Calculated properties

* Ga5Al3GeO14 (space group Cm, #8): r2SCAN meta-GGA volume 10.2 Å³/atom
* FeB-type YNi (space group Pnma, #62): r2SCAN meta-GGA volume 20.1 Å³/atom [measured: volume 20.34 Å³/atom (diffraction)]
* KSc2Hf3B8O2 (space group R-3m, #166): r2SCAN meta-GGA volume 10.8 Å³/atom
* HfMnRh2 (space group Fm-3m, #225): r2SCAN meta-GGA volume 15.6 Å³/atom
* SrAu5 (space group P6/mmm, #191): r2SCAN meta-GGA volume 21.3 Å³/atom [measured: volume 21.10 Å³/atom (diffraction)]
* Nb3SiC (space group Cmcm, #63): r2SCAN meta-GGA volume 14.4 Å³/atom
* TiW2N4 (space group P-3m1, #164): r2SCAN meta-GGA volume 11.0 Å³/atom
* AgCoTe4 (space group P21/c, #14): r2SCAN+rVV10 volume 24.3 Å³/atom
* In2GeS4 (space group Imma, #74): r2SCAN+rVV10 volume 22.9 Å³/atom
* Co2V2O7 (space group P21/c): r2SCAN meta-GGA volume 11.5 Å³/atom [measured: volume 11.71 Å³/atom (diffraction)]
* Cu5Al5GeO12 (space group Pm, #6): r2SCAN+U+rVV10 volume 10.0 Å³/atom
* Ca4SiN4 (space group P-1): r2SCAN meta-GGA volume 14.5 Å³/atom [measured: Ca4SiN4 (P21/c): volume 15.05 Å³/atom (293 K, diffraction)]
* V3O7 (space group P21/c, #14): r2SCAN+U volume 15.3 Å³/atom
* SbP (space group P2/m, #10): r2SCAN+rVV10 volume 24.9 Å³/atom
* Ta3Ni4Pt2 (space group I4/mmm): r2SCAN meta-GGA volume 14.1 Å³/atom
* Sr2C3 (space group C2/m, #12): r2SCAN+rVV10 volume 17.1 Å³/atom